First-principles data

Formula  Space group  System  Functional  Remark  Result  observed
TaNb$_{10}$(1 0 0)  C2/m, no. 12  16.2 Å thin film  DFT-r2SCAN  -  work function Φ 3.95 eV  -
RaO (radium oxide)  P6$_{3}$/mmc, no. 194  (11$\bar{2}$0) facet, 7.8 Å thin film  DFT-PBEsol  -  electron affinity (EA) 0.97 eV  -
PtPd$_{5}$(1 0 0)  C2/m, no. 12  4.5 Å thin film  DFT-HSE06  doubtful: it includes the strain energy of another functional's geometry  surface formation energy 1.39 J/m²  -
ordered Mg$_{0.25}$Hg$_{0.75}$Te  Pmn2$_{1}$, no. 31  neutral vacancy on the tellurium sublattice (site 1 of 3), calculated in a cell of 32 atoms  mTASK  -  calculated largest eigenvalue gap in the neighborhood of the Fermi level 1.320 eV; calculated HOMO-LUMO gap 1.320 eV  -
RbHg$_{2}$InTe$_{4}$(0 1 0)  I222, no. 23  8.8 Å thin film  mTASK  -  electron affinity (EA) 2.87 eV  -
BaIn$_{4}$Ge$_{2}$  P4$_{2}$/mnm, no. 136  arsenic replacing germanium, substitution level 1/8  DFT-HSE06  doubtful  ΔE$_{sub}$ -0.37 eV  -
MgRhPdZn(1 1 0)  F$\bar{4}$3m, no. 216  8.6 Å thin film  HISS+SOC  doubtful: it includes the strain energy of another functional's geometry  surface formation energy 1.54 J/m²  -
L12 titanium trialuminide  Pm$\bar{3}$m, no. 221  silicon replacing aluminum, substitution level 1/48  DFT (LDA)  doubtful: it includes the strain energy of another functional's geometry  ΔE$_{sub}$ 0.25 eV  -
Pd$_{2}$CuIn  P3m1, no. 156  lithium replacing palladium (next to 3 In and 9 Pd), 25% Li substitution  SOGGA  -  near-Fermi-level density of states (DOS, window half-width ≈ 0.4 eV) 0.498 states/eV per atom  -
Zn4CuAg3  R-3m  -  SevenNet-0 (machine-learned potential)  -  mean atomic volume 15.7 Å³ per atom  -
In2Al3Sb5  Imm2  (100) surface, 8.9 Å film  DFT-r2SCAN  -  surface formation energy 0.55 J/m²  -
ordered CuGa$_{0.5}$Al$_{0.5}$Te$_{2}$  I$\bar{4}$2m, no. 121  -  DFT-HSE06  -  calculated largest eigenvalue gap in the neighborhood of the Fermi level 1.054 eV; calculated HOMO-LUMO gap 1.054 eV  CuGa0.5Al0.5Te2 (alloy, I-42d): band gap 1.65 eV (film, optical absorption)
Fe$_{2}$Ge  P$\bar{6}$2m, no. 189  -  DFT-PBEsol  -  mean atomic volume 12.0 Å³ per atom  -
Ba2CaS3  Immm  -  DFT-r2SCAN  -  orientationally averaged effective hole mass (harmonic average) 0.619 m_e  -
Ni$_{5}$Ge  Cmme, no. 67  -  MACE-MPA-0 (machine-learned potential)  without LO-TO splitting  highest-frequency Γ mode without LO–TO splitting 272 cm^-1  -
GdLa$_{2}$O$_{3}$(10$\bar{1}$0)  P$\bar{3}$m1, no. 164  12.2 Å thin film  DFT-PBEsol  -  average nearest-neighbor distance 2.380 Å; slab thickness between the outermost nuclei 11.02 Å; shortest nearest-neighbor distance 2.179 Å  -